Crystal, Symmetry, System, Method, Remark, Result, measured
Cs2PbGeBr6, #11, -, r2SCAN+rVV10, -, E_f -1.33 eV/atom, -
CsSb2F7, #5, -, r²SCAN, -, crystal density 4.22 g cm⁻³; E_hull (compound itself excluded from the hull) 18 meV/atom; atomization energy per atom 3.83 eV/atom, -
NaLiO, #194, -, r²SCAN, -, E_hull (compound itself excluded from the hull) 63 meV/atom, -
Sr2Bi2ICl, P21/m, -, rev-vdW-DF2, -, E_f -1.42 eV/atom, -
La2Pt3Ge5, #72, -, r²SCAN, -, atomic volume 19.6 Å³/atom, -
CsHgSO4, #12, -, r2SCAN+rVV10, -, crystal density 5.82 g cm⁻³; E_hull (compound itself excluded from the hull) 21 meV/atom; atomization energy per atom 3.86 eV/atom, -
BaAg2Se2, P-3m1, -, HSE06, -, calculated energy gap 1.61 eV, -
ScGa3Al2, #123, -, r²SCAN, -, crystal density 5.08 g cm⁻³; E_hull (compound itself excluded from the hull) 75 meV/atom; atomization energy per atom 3.55 eV/atom; density of states at the Fermi energy 0.41 per eV per atom, -
KH2ClF6, #12, -, HSE06, without LO-TO splitting, maximum zone-center phonon frequency (no LO-TO splitting) 3629 cm^-1, -
chalcopyrite copper indium ditelluride, -, -, HSE06, -, calculated energy gap 0.97 eV, band gap = 1.06 eV
AgC4N3 (silver(I) tricyanomethanide), #11, -, r2SCAN+D4, -, crystal density 2.68 g cm⁻³; E_hull (compound itself excluded from the hull) 521 meV/atom, -
TeO2 (tellurium(IV) oxide), #33, -, r²SCAN, -, ε_elec from r2SCAN 4.26, "TeO2 (alpha, tetragonal paratellurite, P41212): electronic permittivity = 5.38 (single crystal, along c, 300 K, FT-IR reflectance)"
AgBiCu2Te4, #121, -, r²SCAN, -, magnetization M 0.00 μ_B/atom, -
HfRe2, #227, -, r²SCAN, -, crystal density 17.85 g cm⁻³; E_hull (compound itself excluded from the hull) 47 meV/atom; density of states at the Fermi energy 0.95 per eV per atom, -
K2TiH6, #225, -, r2SCAN with independent particles and r2SCAN's gap, -, ε_∞ (IPA) 3.13; spread in the absorption edge across light polarizations 0.00 eV, -
BaRhH2, #123, "wavelength: 633, thickness: 10", "r2SCAN+rVV10, from the optical spectrum", -, intraband plasma frequency 5.07 eV, -